{"formula": "tetragonal GeO2", "case": "pressurized to 12 GPa", "xc": "PET-MAD-S 1.6 (machine-learned potential)", "remark": "without LO-TO splitting", "highest-frequency Γ mode without LO–TO splitting [cm^-1]": 903, "experimental value": "GeO2 (rutile, P42/mnm) at ambient pressure: highest zone-centre phonon 870 cm⁻¹ (single crystal, B2g, Raman)"}
{"formula": "rutile (TiO2)", "case": "biaxially strained by -1.5% in the (001) plane", "xc": "GGA-PBE", "remark": "without LO-TO splitting", "highest-frequency Γ mode without LO–TO splitting [cm^-1]": 804, "experimental value": "unstrained TiO2 (rutile, P42/mnm): highest zone-centre phonon 826 cm⁻¹ (Raman-active B2g mode)"}
{"formula": "Cs2GeCl6", "sg": "#225", "case": "biaxially strained by -2.25% in the (001) plane", "xc": "GGA-PBE", "remark": "without LO-TO splitting", "highest-frequency Γ mode without LO–TO splitting [cm^-1]": 291}
{"formula": "ordered Si0.5Ge0.5", "sg": "#11", "case": "biaxially strained by -2% in the (001) plane", "xc": "Tersoff (force field)", "remark": "without LO-TO splitting", "highest-frequency Γ mode without LO–TO splitting [cm^-1]": 534, "experimental value": "Si0.5Ge0.5 (diamond-type random alloy, Fd-3m): highest zone-centre phonon 490 cm⁻¹ (film, 300 K, Raman scattering)"}
{"formula": "ordered In0.5Ga0.5Se", "sg": "#164", "xc": "LDA", "remark": "without LO-TO splitting", "highest-frequency Γ mode without LO–TO splitting [cm^-1]": 276}
{"formula": "PtGeSeTe", "sg": "#123", "xc": "PET-OMat-S (machine-learned potential)", "remark": "without LO-TO splitting", "highest-frequency Γ mode without LO–TO splitting [cm^-1]": 150}
{"formula": "CdZnF4", "sg": "Cmmm", "case": "at 9 GPa", "xc": "GGA-PBEsol", "remark": "without LO-TO splitting", "highest-frequency Γ mode without LO–TO splitting [cm^-1]": 552}
{"formula": "fluorite-type NiSi2", "case": "[001] axis strained uniaxially by -1.6%", "xc": "GFN1-xTB (tight binding)", "remark": "without LO-TO splitting", "highest-frequency Γ mode without LO–TO splitting [cm^-1]": 212}
{"formula": "TaVN2", "sg": "#156", "xc": "GGA-PBE", "remark": "without LO-TO splitting", "highest-frequency Γ mode without LO–TO splitting [cm^-1]": 620}
{"formula": "Ca2RuSnO6", "sg": "#123", "xc": "MACE-MPA-0 (machine-learned potential)", "remark": "without LO-TO splitting", "highest-frequency Γ mode without LO–TO splitting [cm^-1]": 788}
{"formula": "rock-salt ScN", "sg": "#225", "xc": "PET-MAD-S 1.6 (machine-learned potential)", "remark": "without LO-TO splitting", "highest-frequency Γ mode without LO–TO splitting [cm^-1]": 365, "experimental value": "ScN (Fm-3m): highest zone-centre phonon 340.7 cm⁻¹ (film, spectroscopic ellipsometry)"}
{"formula": "cubic ReO3", "sg": "Pm-3m", "case": "+2% uniaxial strain along [001], other dimensions held", "xc": "GGA-PBEsol", "remark": "without LO-TO splitting", "highest-frequency Γ mode without LO–TO splitting [cm^-1]": 708}
{"formula": "L21 Rh2CuSn", "case": "+3.6% equibiaxial strain in (001), other strain components zero", "xc": "GGA-PBE", "remark": "without LO-TO splitting", "highest-frequency Γ mode without LO–TO splitting [cm^-1]": 169}
{"formula": "TiPtPd2Si4", "sg": "#6", "xc": "PET-OMAD-S (machine-learned potential)", "remark": "without LO-TO splitting", "highest-frequency Γ mode without LO–TO splitting [cm^-1]": 395}
{"formula": "Ca2InTaO6", "sg": "#123", "xc": "MACE-MPA-0 (machine-learned potential)", "remark": "without LO-TO splitting", "highest-frequency Γ mode without LO–TO splitting [cm^-1]": 801}
{"formula": "ordered Ge0.75Si0.25", "sg": "#160", "xc": "GGA-PBEsol", "remark": "without LO-TO splitting", "highest-frequency Γ mode without LO–TO splitting [cm^-1]": 394}